With WC, we obtain for neutral antisite carbon on the silicon sublattice (CSi) (site 2 of 3) in Hf2WSi3C6 in P3m1, #156 (36 atoms/cell) a DOS within ~0.4 eV of E_F of 0.221 states/eV per atom.
With HSE12s, we obtain for a two-dimensional structure of InSiS3 in P-31m, #162 (3-layer slab) an E_vac − E_CBM of 4.3 eV.
Calculations on a neutral Pb vacancy in CaPb4S5 in I4/m (30-atom cell) with HSE06 hybrid DFT yield a calculated maximum bandgap in the neighbourhood of the Fermi energy of 1.735 eV and a calculated HOMO-LUMO gap of 0.000 eV.
With PET-OMat-S+D3(BJ) (machine-learned potential), we obtain for Hg2Zn3S2Te3 in Imm2, #44 (remark: without LO-TO splitting) a highest optical phonon frequency at Γ of 271 cm-1.
With HSE06 hybrid DFT, we obtain for HfNb2CN2(1 1 0) in I4mm, #107 (11.1 Å thick film) a calculated energy band gap of 0.0 eV.
With r2SCAN+rVV10, we obtain for La3Co(0 0 1) in Pnma, #62 (6.5 Å thick film) an E_surf of 1.0 J m-2.
With HSE06+D3(BJ), we obtain for a two-dimensional structure of ZnIn2S4 (zinc thioindate) in R3m, #160 (1L nanosheet) a calculated lowest direct bandgap of 0.177 eV. Measurements on ZnIn2S4 (hexagonal layered, P63mc) find an optical gap of 2.98 eV (few layers, 2 layers, optical absorption).
Calculations on Ca2AgCu3P4 in P-4m2 with PBEsol+D3(BJ) yield a DOS within ~0.4 eV of E_F of 0.286 states/eV per atom.
Calculations on TaNbMoP3 in Cm, #8 with HSE12s yield a DOS within ~0.4 eV of E_F of 0.331 states/eV per atom.
Calculations on a (0 1 0)-oriented surface of Sb2Se3 (diantimony triselenide) in P2_1/m, #11 (4.0 Å thick film) with HISS yield a calculated lowest direct bandgap of 2.743 eV. As measured, bulk Sb2Se3 (orthorhombic, Pnma) has a smallest direct gap of 1.17 eV (298 K).
With HSE06 hybrid DFT, we obtain for an yttrium-for-tungsten substitution (YW) in W2B (tungsten hemiboride) in I4/mcm, #140 (1-in-16 replacement) a DOS within ~0.4 eV of E_F of 0.386 states/eV per atom.
Calculations on Cs2CaCdI6(10-10) in P-3m1, #164 (21.4 Å thick film) with DFT (PBEsol) yield an E_surf of 0.1 J m-2.